alpha-B (R-3m), +1.5% strain along the [1-100] axis, no transverse cell relaxation | PBEsol | theoretical band-gap energy: 1.4 eV; vs measured: unstrained B (phase not stated): band gap 1.55 eV (298 K)
Au3RbSe2 (P-3m1), +1.5% strain along the [0001] axis, no transverse cell relaxation | PBE | average nearest-neighbor distance: 2.698 angstrom | minimum distance from Se to its nearest neighbors: 2.474 angstrom | d_max from Se to its first coordination shell: 2.474 angstrom
Li2CoCl4 (Cmmm) | PBEsol+U | net magnetization: 0.4 Bohr magnetons per atom; vs measured: saturation moment per atom 0.34 μB (powder, in a saturating field, 2.5 K, SQUID magnetisation at 70 kOe)
Fe2Ti4B (Fd-3m) | PBE | formation energy per atom: -0.2 eV/atom
NbTa2Si6 (C222), biaxial ε∥ = +2%, (001) plane | r2SCAN | d_max from Si to its first coordination shell: 2.905 angstrom | out-of-plane strain normal to (001): -0.653 %
Ge2As2Te5 (P-3m1), P-3m1 ordering, 0% unlike pairs | vdW-DF | D(E) averaged from about 0.4 eV below to about 0.4 eV above EF: 0.387 states/eV per atom
Fe2PCl, sheet | HSE06 | theoretical band-gap energy: 0.0 eV
C15 Zn2Zr | r2SCAN | lowest Γ-point phonon frequency excluding acoustic modes (imaginary reported as negative): 106.9 1/cm